Computed values

At the DFT-LDA level, carbon (space group R-3m) (+1% strain along [11-20], no Poisson relaxation) (remark: without LO-TO splitting) shows a highest Γ-point phonon frequency of 1617 1/cm. Experimentally, unstrained C (diamond, Fd-3m) has a highest zone-centre phonon of 1332 cm⁻¹ (single crystal, Raman). According to r²SCAN, In2Ga2As3Sb (space group R3m) has a volume per atom of 27.2 Å³/atom. At the GGA-PBE level, a sheet of TaS2 shows a density of states within about 0.2 eV of the Fermi energy of 0.758 states/eV per atom. According to GGA-PBE, PbAlGeH (space group P3m1) has a formation energy per atom of 0.16 eV atom⁻¹. According to GGA-PBEsol, GaAl6Sb7 (space group I-4m2) (+0.5% (001) biaxial strain) has a volume per atom of 29.4 Å³/atom. At the DFT-LDA level, MgZnF4 (space group Cmmm) shows a volume per atom of 10.7 Å³/atom. According to RPBE, Mo2AlCu (space group Pmm2) (pressure: 8 GPa) has a volume per atom of 14.4 Å³/atom. At the LAK level, Ba2HfTiO6 (space group Fm-3m) shows a volume per atom of 13.9 Å³/atom. At the r²SCAN+D3(BJ) level, BiSbSeTe2 (space group Cm) shows a volume per atom of 32.0 Å³/atom. At the PET-OMat-S (machine-learned potential) level, CoFeB (space group Ima2) shows a G_VRH of 122.6 GPa, a Young's modulus (Voigt–Reuss–Hill average) of 314.5 GPa, a Hill-averaged Poisson ratio of 0.283, a longitudinal sound velocity v_l (polycrystalline) of 7.187 km s⁻¹, a shear sound speed (polycrystalline) of 3.956 km s⁻¹ and a θ_D from the mean sound velocity of 634.1 K. At the HSE03 level, a sheet of tungsten diselenide (same cell size and shape as WS2) shows a calculated band gap of 1.82 eV. According to SCAN, Zn2InGa3O8 (space group R-3m) (remark: doubtful) has a directional harmonic mean hole mass ⟨1/m_h*⟩⁻¹ of 2.710 m0. According to GGA-PBE, 2H-copper gallium oxide has a volume per atom of 11.4 Å³/atom. Experiment gives CuGaO2 (R-3m) a volume of 11.32 Å³/atom (diffraction). According to revPBE, Co2Ni2SiGe (space group Pm) (remark: doubtful: it includes the strain energy of another functional's geometry) has a formation energy per atom of -0.29 eV atom⁻¹. At the GFN1-xTB (tight binding) level, WMoSe4 (space group P-6m2) (-2% (0001) biaxial strain) (remark: doubtful: it relaxed to a cell whose proportions differ from the given one's by over 8%) shows an elastic strain energy of 8.807 meV atom⁻¹ and a half-trace of the in-plane stress tensor (compression negative) of -3.766 GPa. According to GGA-PBEsol, Sn2GeSi (space group Pmm2) (+0.75% (001) biaxial strain) has a density of states within about 0.2 eV of the Fermi energy of 0.065 states/eV per atom, an elastic strain energy of 0.760 meV atom⁻¹ and a half-trace of the in-plane stress tensor (compression negative) of 0.670 GPa. According to SevenNet-0+D3(BJ) (machine-learned potential), Mo4Se5Te3 (space group Pm) (-0.5% (001) biaxial strain) has an elastic strain energy of 0.582 meV atom⁻¹ and a half-trace of the in-plane stress tensor (compression negative) of -0.850 GPa. At the PBE+D3(BJ) level, antimony trisulfide (space group R-3m) (remark: without LO-TO splitting) shows a highest Γ-point phonon frequency of 288 1/cm. At the GGA-PBE level, Ga2PSb (space group R3m) shows a formation energy per atom of -0.21 eV atom⁻¹. According to GGA-PBEsol, Ba3HfTi2O9 (space group Pmm2) (+1.6% strain along [010], no Poisson relaxation) has an electron band mass of 0.74 m0. According to rev-vdW-DF2, PdRuCo8 (space group P2/m) has a density of states within about 0.2 eV of the Fermi energy of 1.312 states/eV per atom, a spin polarisation near the Fermi level of -39.46 % and a largest on-site spin moment of 1.693 Bohr magnetons. According to GGA-PBEsol, Ga2AlN3 (space group C2/c) (same cell size and shape as Sc2AlN3) has a nearest-neighbor distance averaged over all atoms of 2.132 Å and a ⟨d_NN⟩ (Ga site, 6-fold coordination) of 2.193 Å. According to GFN1-xTB (tight binding), NiAs-type aluminum arsenide (remark: doubtful: it relaxed to a cell whose proportions differ from the given one's by over 8%) has a total energy per atom referenced to the zinc-blende (B3) structure of -41.13 meV atom⁻¹. At the DFT-LDA level, cubic HfO2 (space group Fm-3m) shows a volume per atom of 10.3 Å³/atom. Measurements on HfO2 (Fm-3m) find a volume of 11.15 Å³/atom (diffraction). According to GFN1-xTB (tight binding), β-silicon carbide (-0.5% (111) biaxial strain) has a volume per atom of 11.2 Å³/atom. Experiment gives unstrained SiC (F-43m) a volume of 10.35 Å³/atom (diffraction). At the PET-OMat-S+D3(BJ) (machine-learned potential) level, Ga2TeSe (space group Cm) shows a formation energy per atom of -0.42 eV atom⁻¹. At the r²SCAN+rVV10 level, a sheet of WMoS4 shows an ionization energy of 6.05 eV. At the vdW-DF-cx level, KLaRu2Se6 (space group P4/mmm) (remark: doubtful: it includes the strain energy of another functional's geometry) shows a formation energy per atom of -0.61 eV atom⁻¹. According to r²SCAN, HfTa2C3 (space group C2/m) has a volume per atom of 11.5 Å³/atom. According to GGA-PBE, La3V3Tl2C2 (space group P-4m2) (same cell size and shape as Sc3V3Tl2C2) (remark: doubtful) has a magnetization M of 0.18 Bohr magnetons per atom. At the DFT-LDA level, Hf5C3Sn2 (space group C2/m) (pressure: 3 GPa) shows a lattice parameter a of 5.646 Å, a cell length b of 3.261 Å, a length of lattice vector c of 16.81 Å, a theoretical density of 12.59 g cm⁻³, a nearest-neighbor distance averaged over all atoms of 2.381 Å and a ⟨d_NN⟩ (Sn site, 6-fold coordination) of 2.995 Å. At the r²SCAN+D3(BJ) level, NdAuCd (space group P63/mmc) (remark: doubtful: the run may have ended in a false, metastable or unconverged electronic or spin state) shows a magnetization M of 1.12 Bohr magnetons per atom.